Computed values

Stillinger-Weber (force field) run on wurtzite CdS [P63mc], +2% uniaxial strain along [0001] finished: volume = 25.1 Å³/atom [experimental value: unstrained CdS (P63mc): volume = 25.12 Å³/atom (diffraction)]
PET-OMAD-S (machine-learned potential) run on Ge13C [I-4m2], (001) plane strained biaxially by +1% finished: volume = 21.2 Å³/atom
SevenNet-l3i5 (machine-learned potential) run on ZnSc2O [R3m] finished: elastic constant C44 = 63.27 GPa, Poisson's ratio (Hill average) = 0.319, longitudinal speed of sound in a polycrystal = 7.023 km/s, transverse speed of sound in a polycrystal = 3.622 km/s, elastic Debye temperature = 479.0 K
LAK run on CaLa2Ru [P4/mmm] (remark: doubtful) finished: mean Fermi velocity = 2.636 10⁵ m/s
r2SCAN run on CsRbNa2ZrTiO6 [Amm2] finished: density = 4.230 g/cm³, mean distance to the nearest neighbour = 2.149 Å, lattice constant a = 5.748 Å, lattice constant b = 6.013 Å, lattice constant c = 11.34 Å, mean distance from Ti to its 5 nearest neighbours = 1.933 Å
HSE06+D3(BJ) run on OsHBr6 [C2/m] finished: largest spin moment on one atom = 1.993 μB
HSE12 run on Ba2V3O9 [P21], biaxially strained by +1% in the (001) plane, cell otherwise fixed finished: magnetic moment = 0.07 μB/atom
PBEsol run on SrLaAu2Ga2 [P-3m1] finished: volume = 23.7 Å³/atom
r2SCAN run on SrYSi [I4/mmm], in the SrYGa lattice finished: density of states within about 0.2 eV of the Fermi level = 0.785 states/eV per atom
HSE06 run on Fr2CdH4 [I4/mmm], [001]–[110] shear strain: +5.4% (remark: without LO-TO splitting) finished: highest zone-center phonon = 1075 cm-1
PBEsol run on Mg2B3 [C2/m] finished: density = 2.037 g/cm³, mean distance to the nearest neighbour = 1.896 Å, lattice constant a = 5.009 Å, lattice constant b = 4.934 Å, lattice constant c = 5.374 Å, β of the conventional cell = 95.92 °
PBEsol0 run on Ag2O3 [Fdd2] finished: calculated smallest direct gap = 2.891 eV